First-principles data

Q: What does MS2 give for red bronze Mo3KO9?
A: The computed band gap is 0.76 eV.

Task: estimate the HSE06 with spin-orbit coupling result for KSbSe2 (space group P-1) (geometry optimized at the r²SCAN+rVV10 level).
Answer: computed band gap 2.04 eV

Task: estimate the r2SCAN+D3 result for Pb2MnO4 (space group P-421c).
Answer: computed band gap 1.76 eV

Task: estimate the B3LYP result for ZrGeTe4 (space group Cmc21) (geometry optimized at the r²SCAN+rVV10 level) (remark: it relaxed far from the starting structure).
Answer: computed band gap 1.21 eV
In the lab, it shows a band gap of 0.5 eV (photoresponse onset).